{"formula": "Mg3Au2In", "sg": "Pmc21", "case": "neutral Au vacancy (next to 1 In and 8 Mg), 24-atom cell", "xc": "optB86b-vdW", "remark": "doubtful", "N(E) within ~0.4 eV of EF [states/eV per atom]": 0.313}
{"formula": "6H-PbI2", "sg": "P3m1", "case": "sheet, 3 layers", "xc": "PBE0@PBE", "theoretical Eg [eV]": 3.73, "experimental value": "PbI2 (R-3m): band gap = 2.98 eV (film, 1 layer, scanning tunnelling spectroscopy)"}
{"formula": "CoYF5", "sg": "C2/c, monoclinic", "case": "O incorporated on the F sublattice (O_F) (2-fold site), 1 of 20 replaced", "xc": "HSE12s", "theoretical E_LUMO − E_HOMO [eV]": 4.044, "net spin magnetisation per cell [μB]": 13, "highest spin moment of any atom [μB]": 3.065}
{"formula": "NiPdPtFe", "sg": "R3m, rhombohedral", "case": "(11-20) surface plane, slab thickness = 8.0 Å", "xc": "r2SCAN meta-GGA", "electron work function [eV]": 4.62}
{"formula": "B2 RuSi", "case": "W incorporated on the Si sublattice (W_Si), 1 of 16 replaced", "xc": "DFT (PBEsol)", "substitutional energy [eV]": 3.16}
{"formula": "AgAuHf", "sg": "P4/nmm, tetragonal", "case": "neutral Hf-site vacancy (V_Hf), calculated in a cell of 24 atoms", "xc": "DFT (PBEsol)", "N(E) within ~0.4 eV of EF [states/eV per atom]": 0.529}
{"formula": "delafossite InAgO2", "case": "Cr incorporated on the Ag sublattice (Cr_Ag), 7.69% Cr doping", "xc": "PBEsol+DMFT", "maximum PM-phase persistent d-shell moment [μB]": 4.710, "largest unscreened (instantaneous) d-shell local moment [μB]": 4.742}
{"formula": "CuSrO2", "sg": "Cmmm, orthorhombic", "xc": "DFT (PBEsol)", "average volume per atom [Å^3/atom]": 12.9}